| Compound | Space group | System | Method | Remark | Result | experiment |
|---|---|---|---|---|---|---|
| R-3m Sb(0001) on Cm AlGa3N4(010) [wurtzite (11-20)] | - | - | r2SCAN+rVV10 | this method failed a lab check: work of separation | work of separation 0.598 J/m² | - |
| Fd-3m ZnAl2O4(110) on Cmc21 BaZnF4(010) | - | - | r2SCAN+rVV10 with HSE06 band edges | - | valence offset (film less substrate) 2.18 eV; conduction offset (film less substrate) 1.05 eV | - |
| cubic CaTe(100) covered by trigonal ZrS₂(0001), coincidence cell 2 | - | - | r2SCAN+rVV10 | - | work of separation 0.329 J/m²; shortest distance across 3.17 Å; interface dipole 0.735 eV | - |
| P63/mmc Nb2AlC(0001) on Pnma Sb2Se3(101) | - | - | r2SCAN+rVV10 | - | shortest distance across 2.51 Å; interface dipole -0.512 eV | - |
| wurtzite-stannite Cu₂HgSiS₄(010) covered by hexagonal VB₂(101̄1), coincidence cell 2 | - | - | r2SCAN+rVV10 | this method failed a lab check: work of separation | work of separation 0.873 J/m² | - |
| CoSi on AlGaSb2(110) | - | - | r2SCAN | - | interface energy 1.53 J/m² | - |
| ε-Ni₃N(0001) covered by bct In(110) | - | - | r2SCAN+rVV10 | - | work of separation 2.85 J/m²; shortest distance across 2.51 Å; contact potential -1.17 eV | - |
| amorphous Hf0.6Al0.4O1.8 on 4H-SiC | - | - | dielectric-dependent PBE0 | a learned potential made the glass | calculated insulator gap 6.58 eV | - |
| TcTi/HfO₂ | - | - | r2SCAN | a learned potential made the glass | work function of the parted electrode 3.82 eV; unrelaxed work of separation 3.24 J/m² | - |
| P63/mmc Be(0001) on P-4m2 InGaP2(100) [zincblende (110)] | - | - | r2SCAN+rVV10 | this method failed a lab check: work of separation | work of separation 1.38 J/m² | - |
| CrB-type YSi | - | - | r2SCAN | - | shear modulus 70 GPa; Young's modulus 168 GPa | - |
| orthorhombic Ge₂ON₂(110)/cubic GaAs(110) heterostructure | - | - | r2SCAN+rVV10 with HSE06 band edges | - | valence offset (film less substrate) -2.72 eV; conduction offset (film less substrate) 0.430 eV | - |
| Immm RbO(011) on P42/nmc ZrO2(100) | - | - | r2SCAN+rVV10 | - | work of separation 0.675 J/m²; shortest distance across 2.10 Å; interface dipole -3.04 eV | - |
| tetragonal VNi₃(101) covered by CuAu-I-type MnPt(110) | - | - | r2SCAN+rVV10 | - | work of separation 4.48 J/m²; shortest distance across 2.27 Å; contact potential -0.123 eV | - |
| WAl | Pm3̄m, cubic | - | r2SCAN | the magnetic order is undecided | largest atomic moment 0.48 μB; magnetisation 0.00 T; size of the spin polarisation at Fermi level 0.00 %; lead of parallel spins over the best other order -3 meV per magnetic atom | - |
| α-Al(100) contact on tetragonal NaMgAs(001) | - | - | r2SCAN+rVV10 with HSE06 band edges | this method failed a lab check: a barrier's change between two metals on one substrate | electron barrier 0.663 eV; hole barrier 1.09 eV | - |
| fcc Co(110) contact on cubic ZnTe(110) | - | - | r2SCAN+rVV10 with HSE06 band edges | this method failed a lab check: a barrier's change between two metals on one substrate | electron barrier 0.987 eV; hole barrier 1.05 eV | - |
| CaF2-type NiSi₂(110) contact on orthorhombic BaNb₂O₆(010) | - | - | r2SCAN+rVV10 with HSE06 band edges | this method failed a lab check: a barrier's change between two metals on one substrate | electron barrier 0.239 eV; hole barrier 4.10 eV | - |
| monoclinic Nb6C5 | C2/m | - | r2SCAN | - | volume 12.2 Å³ per atom | volume = 12.00 Å³/atom (diffraction) |
| Ni₃Zn/HfSiO₄ | - | - | r2SCAN | a learned potential made the glass | work function of the parted electrode 4.23 eV; unrelaxed work of separation 0.812 J/m² | - |
| Ca6N3ClF2 | P-3m1 | - | a fit to the RPA's screening (on r2SCAN's bands) | - | inverse range of the screening 1.34 Å⁻¹ | - |
| Hg0.6875Zn0.3125S/Hg0.0625Zn0.9375Se on GaAs(001) | - | - | HSE06 + SOC | - | electron barrier from the first layer into the second 1.16 eV; hole barrier from the first layer into the second -0.122 eV; calculated first layer's gap 1.04 eV; calculated second layer's gap 2.07 eV | - |
| P63/mmc PtSn(10-11) on Im-3m W(110) | - | - | r2SCAN+rVV10 | - | work of separation 3.57 J/m²; shortest distance across 2.54 Å; contact potential -0.352 eV | - |
| orthorhombic Li₂PdO₂(001)/rhombohedral CdCl₂(0001) heterostructure | - | - | r2SCAN+rVV10 with HSE06 band edges | - | valence offset (film less substrate) 3.51 eV; conduction offset (film less substrate) 1.90 eV | - |
| cubic Y₂O₃(110) covered by cubic RuAl(100), coincidence cell 2 | - | - | r2SCAN+rVV10 | - | shortest distance across 2.05 Å; interface dipole 2.05 eV | - |
| cubic HgF₂(111) covered by orthorhombic YF₃(101) | - | - | r2SCAN+rVV10 | - | work of separation 0.908 J/m²; shortest distance across 2.20 Å; interface dipole 0.326 eV | - |
| Mg3TeO6 | R-3 | partner: Ag(111), face: (1 1 0) | r2SCAN+rVV10 | - | work of adhesion to Ag(111) by r2SCAN+rVV10 0.79 J/m²; wetting ratio with Ag(111) by r2SCAN+rVV10 0.34; energy of the interface with Ag(111) by r2SCAN+rVV10 1.88 J/m² | - |
| hexagonal WSe₂(0001)/orthorhombic Ag₂O₃(010) heterostructure | - | - | r2SCAN+rVV10 with HSE06 band edges | - | valence offset (film less substrate) 1.15 eV; conduction offset (film less substrate) 0.869 eV | - |
| orthorhombic Si₂N₂O(110) covered by wurtzite-derived Zn₂PN₃(100) | - | - | r2SCAN+rVV10 | - | work of separation 2.88 J/m²; shortest distance across 1.78 Å; interface dipole -1.35 eV | - |
| Pt₂Si/InP(110) contact | - | - | r2SCAN | - | interface energy 0.650 J/m² | - |
| orthorhombic Sr₃As₄(010) covered by wurtzite-stannite Cu₂ZnSiS₄(010) | - | - | r2SCAN+rVV10 | - | work of separation 0.579 J/m²; shortest distance across 2.38 Å; interface dipole 0.788 eV | - |
| ZrSeS/BiOI van der Waals heterostructure | - | - | HSE06 with r2SCAN's spin-orbit shift | - | calculated lower sheet's gap 2.01 eV; calculated upper sheet's gap 1.38 eV | - |